Calculated properties

With PBE+D3(BJ), we obtain for AgGaOSe (No. 160) a cell parameter a of 3.055 Å, a c-axis lattice parameter of 25.05 Å, a mass per unit volume of 6.705 g/cm^3, an average nearest-neighbor distance of 2.402 Å and an average distance between Ga and its 3 nearest neighbours of 1.931 Å.

Calculations on an As substitutional on Si (next to 5 Si, 3 Ta and 2 Ti) in Ta3TiSi8 (No. 21) (12.5% As) with DFT-r2SCAN yield a cell parameter a of 8.641 Å, a cell length b of 8.588 Å, a c-axis lattice parameter of 4.776 Å, a ⟨d⟩ from the doped site to its 10 NNs of 2.751 Å and a lattice volume change on a per-atom basis of 2.731 %.

Experiment gives BaTiO3 (Amm2) a = 3.983, b = 5.675, c = 5.692 Å (neutron diffraction, on the paper's own axes). With DFT-PBE, we obtain for BaTiO3 (No. 38) (under +0.5% of biaxial strain in the (001) plane) a cell parameter a of 4.002 Å, a cell length b of 5.837 Å and a c-axis lattice parameter of 5.845 Å.

Experiment gives Cs3NbO8 (I-42m) a = 7.395 Å (powder X-ray diffraction). With DFT-r2SCAN, we obtain for Cs3NbO8 (I-42m) a cell parameter a of 7.438 Å and a c-axis lattice parameter of 8.280 Å.

Experimentally, YNi (Pnma) has a = 7.12 Å (single crystal, single-crystal rotation and Weissenberg X-ray photographs, on the paper's own axes). Calculations on FeB-type YNi (Pnma) with DFT-PBE yield a cell parameter a of 7.171 Å, a cell length b of 4.117 Å, a c-axis lattice parameter of 5.499 Å, a mass per unit volume of 6.038 g/cm^3, an average nearest-neighbor distance of 2.700 Å and a shortest interatomic distance of 2.514 Å.

Calculations on a Pt substitutional on Ni (site 2 of 3) in Ni3CuAl4 (No. 123) (1 in 12) with DFT-PBEsol yield a cell parameter a of 4.089 Å, a c-axis lattice parameter of 5.822 Å, a ⟨d⟩ from the doped site to its 8 NNs of 2.585 Å and a lattice volume change on a per-atom basis of 1.502 %.

Calculations on TiTaAl4 (No. 38) with DFT (LDA) yield a cell parameter a of 3.936 Å, a cell length b of 3.870 Å, a c-axis lattice parameter of 12.07 Å, a mass per unit volume of 6.082 g/cm^3, an average nearest-neighbor distance of 2.686 Å and a shortest interatomic distance of 2.675 Å.

Calculations on In2Al2P3As (No. 6) with DFT-r2SCAN yield a cell parameter a of 7.013 Å, a cell length b of 4.049 Å and a c-axis lattice parameter of 7.042 Å.

Experimentally, ZnIn2S4 (R3m) has a = 3.85, c = 37.1 Å (In2ZnS4 type, rhombohedral (hR7)). Calculations on rhombohedral ZnIn2S4 (R3m) with PBE+D3(BJ) yield a cell parameter a of 3.884 Å and a c-axis lattice parameter of 36.50 Å.

With DFT-r2SCAN, we obtain for In substituting for Sn (4-fold site) in Sn3N4 (I41/amd) (1 in 12) a cell parameter a of 6.407 Å, a c-axis lattice parameter of 9.085 Å, a ⟨d⟩ from the doped site to its 4 NNs of 2.155 Å and a lattice volume change on a per-atom basis of 0.785 %.

When Ta2O5 (phase not stated) is measured, the density is 8.02 g/cm³. Calculations on Ta2O5 (Pmmn) with DFT-PBEsol yield a cell parameter a of 3.845 Å, a cell length b of 13.02 Å, a c-axis lattice parameter of 3.865 Å, a mass per unit volume of 7.585 g/cm^3, an average nearest-neighbor distance of 1.935 Å and a shortest interatomic distance of 1.903 Å.

Calculations on WNiSi (No. 38) with DFT-PBEsol yield a cell parameter a of 7.599 Å, a cell length b of 4.798 Å and a c-axis lattice parameter of 8.018 Å.

With PBE+D3(BJ), we obtain for NbWS4 (Pm) a cell parameter a of 5.610 Å, a cell length b of 3.231 Å, a c-axis lattice parameter of 6.173 Å, a mass per unit volume of 6.306 g/cm^3, an average nearest-neighbor distance of 2.417 Å and an average distance between S and its 3 nearest neighbours of 2.432 Å.

Calculations on a Ga substitutional on Sn in ordered Sn0.5Ge0.5 (No. 186) (1 in 18) with DFT-PBEsol yield a cell parameter a of 4.280 Å, a c-axis lattice parameter of 7.090 Å, a ⟨d⟩ from the doped site to its 4 NNs of 2.477 Å and a lattice volume change on a per-atom basis of -1.338 %.

With PBE+D3(BJ), we obtain for BiSbTe3 (Cm) a cell parameter a of 20.23 Å, a cell length b of 4.328 Å, a c-axis lattice parameter of 14.16 Å, a mass per unit volume of 7.275 g/cm^3, an average nearest-neighbor distance of 3.053 Å and an angle β between the conventional lattice vectors a and c of 128.0 deg.

Calculations on an O substitutional on N (next to 1 Ga and 5 Sc) in Sc3InGa2N6 (No. 8) (1 in 12) with DFT-r2SCAN yield a cell parameter a of 16.16 Å, a cell length b of 3.126 Å, a c-axis lattice parameter of 5.500 Å, a ⟨d⟩ from the doped site to its 6 NNs of 2.275 Å and a lattice volume change on a per-atom basis of 0.106 %.

Calculations on ordered LuHg0.5Cd0.5 (No. 139) with DFT-PBE yield a cell parameter a of 5.179 Å, a c-axis lattice parameter of 7.338 Å, a mass per unit volume of 11.19 g/cm^3, an average nearest-neighbor distance of 3.173 Å and an average distance between Lu and its 8 nearest neighbours of 3.173 Å.

Measurements on GeS (Pnma) find a = 10.44, b = 3.65, c = 4.3 Å (diffraction, on the paper's own axes) and a density of 4.24 g/cm³ (orthorhombic, single crystal, calculated from X-ray cell). Calculations on orthorhombic GeS with rev-vdW-DF2 yield a cell parameter a of 10.60 Å, a cell length b of 3.688 Å, a c-axis lattice parameter of 4.270 Å, a mass per unit volume of 4.168 g/cm^3, an average nearest-neighbor distance of 2.457 Å and an average interlayer spacing of 5.298 Å.

With DFT-r2SCAN, we obtain for ordered Ga0.5Al0.5N (No. 160) a cell parameter a of 3.135 Å and a c-axis lattice parameter of 15.36 Å.

Experimentally, PdSi (Pnma) has a = 5.65, b = 3.4, c = 6.15 Å (powder, X-ray diffraction, on the paper's own axes) and a density of 7.62 g/cm³ (MnP type, X-ray density). Calculations on MnP-type PdSi (No. 62) with DFT-PBE yield a cell parameter a of 5.620 Å, a cell length b of 3.466 Å, a c-axis lattice parameter of 6.193 Å, a mass per unit volume of 7.406 g/cm^3, an average nearest-neighbor distance of 2.460 Å and a shortest interatomic distance of 2.460 Å.

As measured, NaCrSe2 (R-3m) has a = 3.71, c = 20.29 Å (NaHF2 type, hexagonal axes). Calculations on NaCrSe2 (No. 166) with DFT-r2SCAN yield a cell parameter a of 3.760 Å and a c-axis lattice parameter of 20.30 Å.

In experiments on C (P63/mmc), a = 2.518, c = 4.183 Å (polycrystal, XRD Rietveld refinement). In experiments on C (fcc), the density is 3.515 g/cm³. Calculations on lonsdaleite (C) (No. 194) with DFT-r2SCAN yield a cell parameter a of 2.505 Å, a c-axis lattice parameter of 4.172 Å, a mass per unit volume of 3.518 g/cm^3, an average nearest-neighbor distance of 1.538 Å and an average distance between C and its 4 nearest neighbours of 1.544 Å.

With DFT-PBEsol, we obtain for MnBiFe2O6 (No. 146) (remark: not the ground state) a cell parameter a of 5.263 Å, a c-axis lattice parameter of 14.20 Å, a mass per unit volume of 6.898 g/cm^3, an average nearest-neighbor distance of 1.975 Å and an average distance between Fe and its 3 nearest neighbours of 1.973 Å.

Calculations on a Zn substitutional on Al in AlSb (No. 156) (1 in 18) with DFT-PBEsol yield a cell parameter a of 4.343 Å, a c-axis lattice parameter of 7.148 Å, a ⟨d⟩ from the doped site to its 4 NNs of 2.616 Å and a lattice volume change on a per-atom basis of -0.454 %.